Calculated properties

fluorite-type PtAl2 (Fm-3m), +1% uniaxial strain along [111]; DFT-PBEsol; V/N: 17.1 Å3/atom; vs experimental value: unstrained PtAl2 (Fm-3m): volume = 17.20 Å³/atom (diffraction)
InAuNb (P6₃/mmc); PBEsol+DMFT; computed energy band gap: 0.00 eV
6H-SiC (P63mc), +0.75% shear strain between [1-100] and [11-20]; HSE06+BSE; power reflection coefficient at 589 nm: 20.96 %; n at 589 nm: 2.688; vs experimental value: unstrained SiC (6H, P63mc): refractive index = 2.6 (visible range)
ReU₃O₁₂ (Im-3m); DFT-PBEsol; V/N: 16.6 Å3/atom
CF₄ (Cmc2₁), at 2 GPa; r2SCAN+rVV10; computed min. direct gap: 10.53 eV
Sn₃MgN₄ (Pm-3m); DFT-PBEsol (remark: without LO-TO splitting); highest phonon wavenumber at q = 0 (without LO–TO splitting): 413 cm-1
Pb₂Cd₂SSe₃ (P3m1); hybrid DFT (HSE06); computed energy band gap: 1.68 eV
SnCd₂Pb₂Se₅ (R3m), R3m order with 12% unlike pairs; WC; computed energy band gap: 0.43 eV